With DFT-PBEsol, we obtain for hexagonal close-packed Ir an incompressibility of 387 GPa. Experimentally, Ir (fcc, Fm-3m) has a bulk modulus of 339 GPa (high-pressure powder XRD).